compound  symmetry  case  observed  functional  remark  result
MnFe3Si4  R3  -0.8% biaxial strain in the (0001) plane  -  PBEsol+DMFT  -  long-time d-shell moment in the paramagnet (maximum over sites) 0.554 μ_B; highest instantaneous on-site magnetic moment of the d electrons 1.882 μ_B; mass enhancement factor 1.489
beta-SnS  Cmcm  -  SnS (orthorhombic, Pnma): hole mass = 0.95 m_e (density-of-states)  mBJ  -  hole eff. mass (directional harmonic avg.) 0.165 m_e
H<sub>8</sub>TiN<sub>2</sub>F<sub>6</sub>  No. 164  at p = 3 GPa  H8TiN2F6 (P-3m1) at ambient pressure: volume = 8.39 Å³/atom (diffraction)  HSE06+D3  -  average volume per atom 8 Å3/atom
Rh2Pd  P-3m1  -  -  vdW-DF2  -  near-Fermi-level density of states (DOS, window half-width ≈ 0.2 eV) 1.659 states/eV per atom; ⟨v<sub>F</sub>⟩ 3.475 10⁵ m/s
In<sub>5</sub>CN<sub>4</sub>  No. 87  (110)-plane biaxial strain: +0.75%  -  CHGNet 0.3.0 (machine-learned potential)  -  energy relative to the unstrained structure 0.660 meV per atom; mean biaxial stress (tension positive) 0.893 GPa
Ti<sub>2</sub>Ta<sub>2</sub>Nb<sub>2</sub>C<sub>3</sub>  No. 12  (001)-plane biaxial strain: +1.5%  -  rev-vdW-DF2  -  average volume per atom 14 Å3/atom
MgPbZnSe3  P63mc  at 6 GPa  -  DFT (LDA)  -  average volume per atom 25 Å3/atom
L12 Pd<sub>3</sub>Sn  -  +3% biaxial strain parallel to (111), zero out-of-plane strain  -  DFT-PBEsol  -  optical reflectance for 589 nm light 69.30 %; refractive index at 589 nm 2.898; extinction coefficient at 589 nm 4.749; refractive index at 193 nm 1.261; extinction coefficient at 193 nm 1.755
C<sub>20</sub>H<sub>8</sub>N<sub>2</sub>S<sub>4</sub>  No. 4  at p = 6 GPa  -  optPBE-vdW  -  calculated E<sub>gap</sub> 1.4 eV
AgMnSe<sub>2</sub>  No. 160  -  -  PBEsol+DMFT  -  calculated E<sub>gap</sub> 0.0 eV
NbCr3Al2C2  P3m1  -  -  SevenNet-l3i5 (machine-learned potential)  -  lowest optical phonon frequency at Γ (imaginary shown as negative) 66.10 cm-1
CsCuC<sub>2</sub>  No. 131  -  -  GW (G0W0@r2SCAN)  -  calculated E<sub>gap</sub> 3.0 eV
AlBN<sub>2</sub>  No. 187  -  -  r2SCAN+rVV10  doubtful: two programs disagree under rev-vdW-DF2  length of lattice vector c 6.901 Å
MnNi<sub>2</sub>  No. 12  [010] axis strained uniaxially by +0.75%  -  DFT-PBEsol  -  magnetic moment per atom 0.0 μB per atom
C<sub>4</sub>H<sub>16</sub>Cl<sub>6</sub>N<sub>2</sub>Pt  No. 71  [100] axis strained uniaxially by -1.6%  -  HSE06+D3(BJ)  doubtful  average electron effective mass 1.43 m_e
PbGe<sub>3</sub>C<sub>2</sub>  No. 156  at the lattice parameters of SnGe<sub>3</sub>C<sub>2</sub>  -  DFT-HSE06  -  calculated E<sub>gap</sub> 0.0 eV
In2Si2O7  C2/m  -1.5% biaxial strain in the (010) plane  -  DFT-PBEsol  doubtful  hole eff. mass (directional harmonic avg.) 2.010 m_e
Co<sub>2</sub>NiRuAl<sub>4</sub>  No. 25  -  -  DFT-PBEsol  -  ΔH<sub>f</sub> -0.7 eV/atom
CdHgSe2  P4/mmm  -  -  MACE-MPA-0 (machine-learned potential)  -  VRH shear modulus G 20.94 GPa; aggregate Young's modulus Y (VRH) 55.46 GPa; second-order elastic constant C<sub>11</sub> 81.12 GPa; second-order elastic constant C<sub>12</sub> 40.65 GPa; second-order elastic constant C<sub>13</sub> 37.08 GPa; second-order elastic constant C<sub>33</sub> 82.00 GPa
ordered In<sub>0.75</sub>Ga<sub>0.25</sub>N  No. 121  -  -  DFT-HSE06  -  average volume per atom 14 Å3/atom
Li2TaO3  C2/c  -  -  DFT-r2SCAN  -  near-Fermi-level density of states (DOS, window half-width ≈ 0.4 eV) 0.304 states/eV per atom; ΔE vs. C2/m order 37.13 meV per atom
CsK<sub>2</sub>Ag<sub>3</sub>C<sub>6</sub>  No. 12  -  -  r2SCAN+rVV10  doubtful  average electron effective mass 0.74 m_e
C15 PuNi<sub>2</sub>  No. 227  -  -  DFT-r2SCAN  -  magnetic moment per atom 1.7 μB per atom
Ag4CuNiSn2  Pm  -0.5% uniaxial strain along [100]  -  DFT-r2SCAN  -  longest center-to-vertex distance in the Cu coordination polyhedron 3.221 Å
La<sub>4</sub>Ti<sub>3</sub>O<sub>12</sub>  No. 148  (0001)-plane biaxial strain: +0.8%  unstrained La4Ti3O12 (R-3): band gap = 3.95 eV (powder, diffuse reflectance onset)  GW (G0W0@HSE06)  -  calculated E<sub>gap</sub> 4.9 eV
Ga<sub>6</sub>P<sub>2</sub>AsSb<sub>3</sub>  No. 156  -  -  PET-MAD-S 1.6 (machine-learned potential)  without LO-TO splitting  highest optical phonon frequency at Γ 359 cm-1
L10 CoPt  P4/mmm  -1.5% biaxial strain in the (001) plane  -  DFT-r2SCAN  doubtful  energy relative to the unstrained structure 7.977 meV per atom
IrPtCuAl<sub>3</sub>  No. 25  -  -  LAK  -  near-Fermi-level density of states (DOS, window half-width ≈ 0.2 eV) 0.472 states/eV per atom
C<sub>20</sub>H<sub>14</sub>N<sub>2</sub>S<sub>6</sub>  No. 14  at p = 4.5 GPa  C20H14N2S6 (P21/c) at ambient pressure: volume = 12.11 Å³/atom (271 K, diffraction)  PET-MAD-S 1.6+D3(BJ) (machine-learned potential)  -  average volume per atom 10 Å3/atom
In2Ga2Se3Te3  P2/m  -  -  MS-B86bl  -  calculated E<sub>gap</sub> 0.0 eV
YRu3Ni2  P6/mmm  on the lattice of YFe3Ni2  -  DFT-r2SCAN  -  near-Fermi-level density of states (DOS, window half-width ≈ 0.2 eV) 0.800 states/eV per atom; maximum spin magnetic moment on a single atom 0.001 μ_B
BeMg<sub>3</sub>Se<sub>2</sub>Te<sub>2</sub>  No. 25  -  -  DFT-r2SCAN  -  average volume per atom 27 Å3/atom